Experimentally, AgGa0.5In0.5Te2 (alloy, I-42d) has a band gap of 1.16 eV (film, 295 K, optical absorption edge). Ag₂InGaTe₄ in I4̄ (under 2 GPa) was studied in evGW@r2SCAN, where its calculated band gap equals 1.29 eV.
HfPt₃S₆Se₂ in P3m1 was studied in DSH, where its calculated band gap equals 0.81 eV.
FeNi₃Al₄ in P4/mmm (under biaxial strain of -1.2% in the (100) plane) was studied in SCAN+rVV10, where its calculated band gap equals 0.00 eV.
As measured, ZnAs (Pbca) has a band gap of 0.9 eV (diffuse reflectance). Within HSE06 hybrid DFT, zinc monoarsenide (ZnAs) in Pbca is found to have a calculated band gap of 1.01 eV.
Within HSE06 hybrid DFT, Ag₂HgBr₂I₂ in P1 (under biaxial strain of +1.5% in the (010) plane) is found to have a calculated band gap of 2.30 eV.
ZnHfN₂ in I4̄2d was studied in DD-r2SCANH, where its calculated band gap equals 3.60 eV.
Be₂C₃ in Pnnm was studied in DFT-LDA, where its calculated band gap equals 0.95 eV.
Sn₆S₅Se in C2/m (at the lattice parameters of Pb₆S₅Se) was studied in optB88-vdW, where its calculated band gap equals 0.00 eV.
Cs2RbInF6 in R-3 was studied in HSE06 hybrid DFT, where its calculated band gap equals 7.63 eV.
In the lab, Lu2O3 (Ia-3) shows a band gap of 5.5 eV (optical edge). monoclinic lutetium(III) oxide was studied in HLE16, where its calculated band gap equals 5.36 eV.
Within r2SCAN meta-GGA, Cs₂LiInCl₆ in P3̄m1 (ε_[11̄00] = +1.5%, uniaxial) is found to have a calculated band gap of 4.23 eV.
Within HSEsol, YHfIr₂Al in I4̄m2 (at the lattice parameters of YTiIr₂Al) is found to have a calculated band gap of 0.00 eV.
As measured, unstrained SiC (6H, P63mc) has a band gap of 3.02 eV (low temperature). moissanite-6H (carborundum) (ε_biax = +3% in the (112̄0) plane, all other strains zero) was studied in DD-RSH-CAM, where its calculated band gap equals 2.91 eV.
Within HSE06 hybrid DFT, barium hypomanganate (Ba₃Mn₂O₈) in R3̄m is found to have a calculated band gap of 3.38 eV.
Within HSE06 hybrid DFT, Co₂Ni₃Ag in P4/mmm (under biaxial strain of +1.5% in the (001) plane) (remark: doubtful: the cell isn't fully relaxed) is found to have a calculated band gap of 0.00 eV.
SnMo2S5Se in Cm (-3% biaxial strain in the (001) plane, other dimensions held) was studied in r2SCAN meta-GGA, where its calculated band gap equals 0.00 eV.
Within HSE06 hybrid DFT, GaSbO₃ in R3m (under 1.5 GPa) is found to have a calculated band gap of 4.26 eV.
Within r2SCAN meta-GGA, Zr₆Al₂GaC₃ in C2/m is found to have a calculated band gap of 0.00 eV.
Within HSE06 hybrid DFT, NbNi₄Ga in P1̄ (remark: doubtful: it relaxed to a cell whose proportions differ from the given one's by over 8%) is found to have a calculated band gap of 0.00 eV.
Cs2NaInI4 in P2/m (+2% biaxial strain in the (001) plane) was studied in r2SCANh, where its calculated band gap equals 3.50 eV.
Within HSE06 hybrid DFT, V2CrFe in C2 is found to have a calculated band gap of 0.00 eV.
Within r2SCAN+D3(BJ)-ATM, BaLaN in P4/nmm is found to have a calculated band gap of 0.00 eV.
Al₅P₄Sb in I4̄ (ε_biax = -4.5% in the (001) plane, all other strains zero) was studied in DFT-LDA, where its calculated band gap equals 0.96 eV.
In experiments on RuAl (Pm-3m), the band gap is 0 eV (metallic, no gap). Within SG4, ruthenium monoaluminide (RuAl) in P2/m is found to have a calculated band gap of 0.00 eV.